DFT results

TaSn4S10 in P-3m1, -0.8% uniaxial strain along [1-100]; DFT (LDA); calculated energy band gap: 0.0 eV
monoclinic Ga3Al3As5Sb in Cm, +2% (001) biaxial strain; DFT-r2SCAN; calculated energy band gap: 0.8 eV
YAl3N4 in P3m1; DFT-HSE06; calculated energy band gap: 3.4 eV
LaScAl2O6 in P4/mmm, on the lattice of LaYAl2O6; DFT-HSE06; calculated energy band gap: 3.4 eV
MnP-type ruthenium arsenide, -1% [001] uniaxial strain; DFT-PBEsol; calculated energy band gap: 0.0 eV
tetragonal lanthanum oxychloride, +3% (001) biaxial strain; GW (G0W0@PBE); calculated energy band gap: 6.8 eV
rhombohedral lithium bismuthate in R-3c, with the lattice vectors of LiNbO3; HSE06@PBE; calculated energy band gap: 2.3 eV [expt.: unstrained LiBiO3 (Pccn): band gap = 1.63 eV]
monoclinic In2GeSiO7 in Cm, +1.2% (001) biaxial strain; DFT-PBE; calculated energy band gap: 2.1 eV
orthorhombic InGaAlP3 in Imm2; HSE06@PBE; calculated energy band gap: 2.2 eV
tetragonal MgPbS2 in P4/mmm; DFT-HSE06 (remark: doubtful: the gap is so narrow that the bands may be crossed or inverted); calculated energy band gap: 0.1 eV
orthorhombic BaPbTi2O6 in Imm2; DFT-r2SCAN; calculated energy band gap: 2.7 eV
HfZrS4 in C2/m, C2/m order with 67% unlike pairs; DFT-HSE06; calculated energy band gap: 1.6 eV
orthorhombic NaLaHf2O6 in Pmm2; HSE06@PBE; calculated energy band gap: 5.6 eV
orthorhombic TlTaS3 in Pnma, +2.25% [100] uniaxial strain; AM05; calculated energy band gap: 0.6 eV [expt.: unstrained TlTaS3 (chain structure of edge-sharing double octahedra, Pnma): band gap = 0.78 eV (powder, optical measurement)]
rhombohedral PtCu4Al2 in R3m, +1.6% [0001] uniaxial strain; TPSS; calculated energy band gap: 0.0 eV
Mg3NH3 in Pm-3m; HSE06@PBE; calculated energy band gap: 4.4 eV